formula; symmetry; system; experiment; method; computed smallest direct gap [eV]
GeSc2Se2Te2; I-4m2; -; -; MS2; 0.572
24R-silicon carbide; R3m; +1.5% (0001) biaxial strain; unstrained SiC (3C, F-43m): smallest direct gap 6.0 eV (298 K); GGA-PBEsol; 2.698
layered perovskite strontium orthotitanate; -; -; -; B3LYP; 3.965
NaI (sodium iodide); Fm-3m; uniaxial [111] strain of -4.5%, laterally clamped; unstrained NaI (Fm-3m): band gap 5.9 eV (at an uncertain temperature); HSEsol; 4.622
SiSn; P3m1; -; -; GGA-PBE; 0.197
ScNbO4 (scandium niobate); Pmn21; uniaxial [001] strain of -3%, laterally clamped; ScNbO4 (P2/c): optical gap 4.8 eV (from a fit with excitons, not a Tauc plot, at room temperature, by diffuse reflectance, on a powder); GGA-PBEsol; 2.482
In3GaTe4; -; 2D sheet; -; HSE06@PBE; 1.865
InSbTe3; -; sheet; -; PBE+D3(BJ); 1.025
RbCs4Cl3Br2; P4/mmm; -; -; r²SCAN; 5.140
Cd5S3SeTe; Imm2; -; -; HSE03; 1.194
Ga3AlP4; Amm2; at p = 1.5 GPa; -; GLLB-SC; 2.605
ilmenite zinc metastannate; -; -; optical gap 3.7 eV (at an unstated temperature, by optical absorption); PBE+D3(BJ); 1.325